GaAl<sub>3</sub>N<sub>3</sub>As (Cm)
functional: PET-MAD-S 1.6 (machine-learned potential)
average volume per atom: 13.2 Å^3/atom

Nb<sub>3</sub>Mo<sub>3</sub>PtAl (R3)
functional: DFT (PBEsol)
average volume per atom: 16.0 Å^3/atom

monteponite (cadmium oxide), -1.5% biaxial strain in the (110) plane
functional: DFT (r2SCAN)
average volume per atom: 12.8 Å^3/atom
experiment: unstrained CdO (Fm-3m): volume = 12.94 Å³/atom (diffraction)

chlorine trifluoride (Cmc2<sub>1</sub>)
functional: r2SCAN+D3(BJ)
remark: doubtful: it relaxed to a cell whose proportions differ from the given one's by over 8%
average volume per atom: 14.7 Å^3/atom
experiment: ClF3 (P21/c): volume = 16.09 Å³/atom (diffraction)

Sc<sub>2</sub>AlGaN<sub>4</sub> (R3m)
functional: DFT (PBEsol)
average volume per atom: 10.0 Å^3/atom

Li2TlAsI6 (R-3)
functional: MACE-MPA-0 (machine-learned potential)
average volume per atom: 39.6 Å^3/atom

Au<sub>3</sub>BiSe<sub>4</sub> (I-42m)
functional: DFT (r2SCAN)
average volume per atom: 27.7 Å^3/atom

CdSc<sub>3</sub>N (Pm-3m)
functional: optB88-vdW
average volume per atom: 17.7 Å^3/atom

chromium tetraboride (Immm), +1.6% uniaxial strain along [100]
functional: DFT-LDA
average volume per atom: 7.3 Å^3/atom
experiment: unstrained CrB4 (Immm): volume = 7.45 Å³/atom (diffraction)

SnGeSeTe (R3m), at 1 GPa
functional: DFT (r2SCAN)
average volume per atom: 27.4 Å^3/atom

TiCo<sub>3</sub>Al<sub>2</sub> (P4/mmm)
functional: PET-OMat-S (machine-learned potential)
average volume per atom: 12.2 Å^3/atom

In<sub>2</sub>AlP<sub>2</sub>N (P3m1)
functional: DFT (r2SCAN)
average volume per atom: 20.3 Å^3/atom

SnPb<sub>3</sub>O<sub>4</sub> (I4mm)
functional: hybrid DFT (HSE06)
average volume per atom: 21.0 Å^3/atom

In2GeBr2I2 (C2/m)
functional: DFT (r2SCAN)
remark: doubtful: it relaxed to a cell whose proportions differ from the given one's by over 8%
average volume per atom: 35.1 Å^3/atom

ScBi<sub>3</sub>Se<sub>6</sub> (R3m)
functional: rVV10
average volume per atom: 28.7 Å^3/atom

BeZn2CdSeTe3 (Pm)
functional: MACE-MPA-0 (machine-learned potential)
average volume per atom: 28.0 Å^3/atom

CdPbGeO4 (Pmc21), +0.8% biaxial strain in the (100) plane
functional: MACE-MPA-0 (machine-learned potential)
average volume per atom: 14.9 Å^3/atom

normal spinel magnesium aluminate, +1.6% uniaxial strain along [110]
functional: DFT (r2SCAN)
average volume per atom: 9.5 Å^3/atom
experiment: unstrained MgAl2O4 (Fd-3m): volume = 9.45 Å³/atom (diffraction)

MgLa<sub>2</sub>O<sub>4</sub> (Imma)
functional: hybrid DFT (HSE06)
average volume per atom: 15.8 Å^3/atom

ZrInSn (Cmcm)
functional: hybrid DFT (HSE06)
average volume per atom: 22.5 Å^3/atom

cubic perovskite strontium ferrate(IV), +4.5% uniaxial strain along [001]
functional: DFT (r2SCAN)
average volume per atom: 11.4 Å^3/atom

discandium carbide (P-3m1), -1% biaxial strain in the (0001) plane
functional: DFT (PBEsol)
average volume per atom: 17.2 Å^3/atom

LaRu2P2 (Fmmm)
functional: DFT-LDA
average volume per atom: 16.8 Å^3/atom

ZrNbW<sub>2</sub>Ge<sub>2</sub> (P4mm)
functional: PET-OMAD-S (machine-learned potential)
average volume per atom: 16.8 Å^3/atom

LaAuO<sub>2</sub> (R-3m)
functional: vdW-DF-C09
average volume per atom: 19.2 Å^3/atom

Ba<sub>4</sub>MgTe<sub>5</sub> (R-3m)
functional: mBEEF
average volume per atom: 40.4 Å^3/atom

TlInS (Cmcm), -2.4% biaxial strain in the (001) plane
functional: DFT (r2SCAN)
average volume per atom: 27.2 Å^3/atom

ZnPbF<sub>6</sub> (R-3), +2% uniaxial strain along [1-100]
functional: MACE-MPA-0 (machine-learned potential)
average volume per atom: 15.7 Å^3/atom
experiment: unstrained ZnPbF6 (R-3): volume = 13.86 Å³/atom (diffraction)

W<sub>3</sub>MoS<sub>4</sub>O<sub>4</sub> (Pm), -2% uniaxial strain along [100]
functional: optB88-vdW
average volume per atom: 14.7 Å^3/atom

Cd<sub>4</sub>Hg<sub>3</sub>S<sub>6</sub>Se (R3m), at 1 GPa
functional: r2SCAN+rVV10
average volume per atom: 25.3 Å^3/atom

RhCu<sub>4</sub> (I4/m)
functional: DFT (r2SCAN)
average volume per atom: 12.0 Å^3/atom

TaNiRhZn (I-4m2)
functional: hybrid DFT (HSE06)
average volume per atom: 13.7 Å^3/atom